First-principles data

At the PET-OMat-S (machine-learned potential) level, Cu2RhAg (P3m1) shows a lowest optical phonon at the zone centre (negative if imaginary) of 62.34 cm⁻¹.
At the GFN1-xTB (tight binding) level, GeC (R-3m) (-1.2% strain applied along the [0001] axis) shows a volume of 12.8 Å³/atom.
According to PBEsol, BAl2PAs2 (P3m1) (remark: doubtful) has an electron effective mass of 0.14 m_e.
At the PET-OMAD-S (machine-learned potential) level, Na3LiF4 (Pm-3m) (remark: doubtful: the cell and its end members may not have kept one structure) shows an energy of mixing from LiF and NaF in the Fm-3m structure of 53.05 meV/atom.
At the PBEsol level, GaN shows a bulk modulus of 190 GPa. Experiment gives it a bulk modulus of 210 GPa (isotropic average of measured elastic constants).
At the PBEsol level, Ruddlesden-Popper Sr2TiO4 (I4/mmm) (-1% strain applied along the [001] axis) shows a lowest optical phonon at the zone centre (negative if imaginary) of 114.6 cm⁻¹, a mean lattice thermal conductivity at 300 K of 5.394 W/(m K), a lattice thermal conductivity across the c axis at 300 K of 5.631 W/(m K), a lattice thermal conductivity along the c axis at 300 K of 4.921 W/(m K) and a mean lattice thermal conductivity at 300 K with a single isotope of each element of 5.410 W/(m K). When Sr2TiO4 (I4/mmm) is measured, the thermal conductivity is 2.9 W/(m K) (film, 200 nm, along c, 295 K, time-domain thermoreflectance).
According to LDA+SOC, hcp Re (P6_3/mmc) (+3% biaxial strain parallel to (10-10), zero out-of-plane strain) has a density of states within about 0.2 eV of the Fermi level of 0.779 states/eV per atom.
According to r2SCAN, cubic ZnS ((001)-plane biaxial strain: +3%) has a hole mass (harmonic mean over directions) of 0.398 m_e, an energy relative to the unstrained cell of 9.542 meV/atom and a mean in-plane stress, positive in tension of 2.617 GPa. When unstrained ZnS (zincblende, F-43m) is measured, the hole mass is 0.59 m_e (300 K).
According to PET-OMat-S (machine-learned potential), CoCuAl3 (P3m1) has an elastic constant C44 of 76.76 GPa, a Poisson's ratio (Hill average) of 0.236, a longitudinal speed of sound in a polycrystal of 6.828 km/s, a transverse speed of sound in a polycrystal of 4.013 km/s and an elastic Debye temperature of 546.7 K.
At the PET-OMAD-S (machine-learned potential) level, AlB2-type VB2 (P6/mmm) ([11-20] axis strained by +1.5%, remaining dimensions unchanged) (remark: without LO-TO splitting) shows a highest zone-center phonon of 914 cm-1.
According to LAK, ZnTe has a theoretical smallest direct gap of 1.781 eV. In the lab, it shows a band gap of 2.2 eV (approximate).
At the PBE level, 3C-SiC (F-43m) (+4.5% biaxial strain in the (110) plane) shows a theoretical band gap of 1.04 eV. In experiments on unstrained SiC (F-43m), the band gap is 2.3 eV.
According to PBEsol, Al (I4_1/amd) (remark: without LO-TO splitting) has a highest zone-center phonon of 287 cm-1.
At the revPBE+D3(BJ) level, rutile SnO2 (P42/mnm) (+1.5% biaxial strain in the (001) plane) shows a volume of 13.0 Å³/atom. Experimentally, unstrained SnO2 (P42/mnm) has a volume of 11.97 Å³/atom (diffraction).
At the Stillinger-Weber (force field) level, CdZnSSe (P3m1) shows a bulk modulus of 69 GPa.
According to r2SCAN, LiCd2P2 (I4/mmm) has a formation energy of -0.05 eV/atom.